DFT results

crystal, space group, method, calculated band gap [eV], lab value
Cu2ZnGa2S5 (copper zinc gallium sulfide), C222, r2SCAN meta-GGA, 1.1, -
FeVO5P, C2/c, PBE+U, 1.3, -
K2NaAlH5, Pmm2, GW (G0W0 from r2SCAN), 1.6, -
potassium metaplumbate, Cmc21, an optimally tuned hybrid with spin-orbit coupling, 3.5, -
Li2NiH7 (lithium nickel hydride), Fm-3m, r2SCAN meta-GGA, 0.0, -
Au2SrGeSe4, I222, r2SCAN+rVV10, 0.7, -
LiBeAs, P4/nmm, HSE06 hybrid DFT, 1.6, -
Hf3Ta2O11 (hafnium tantalum oxide), P21/c, HSE06 hybrid DFT, 4.8, -
Rb2MgC2O6, R-3m, r2SCAN+rVV10, 5.0, -
Pd-Al compound PdAl2, Fm-3m, r2SCAN meta-GGA, 0.0, -
KRh2P2 (potassium rhodium phosphide), I4/mmm, DFT-LDA, 0.0, -
Lu2HgF8 (lutetium mercury fluoride), Cmcm, HSE06 hybrid DFT, 4.1, -
VCoOF6, P1, r2SCAN+rVV10, 0.7, -
Na3BiO4 (sodium bismuth oxide), C2/m, HSE06 hybrid DFT, 2.6, "Na3BiO4 (monoclinic, P2/c): band gap = 2.61 eV (powder)"
Ta-W-Os-Cu compound Ta5WOs3Cu, R3m, DFT (PBE), 0.0, -
Hf-Ni-Ir-Al compound Hf3NiIr2Al3, P-62m, r2SCAN meta-GGA, 0.0, -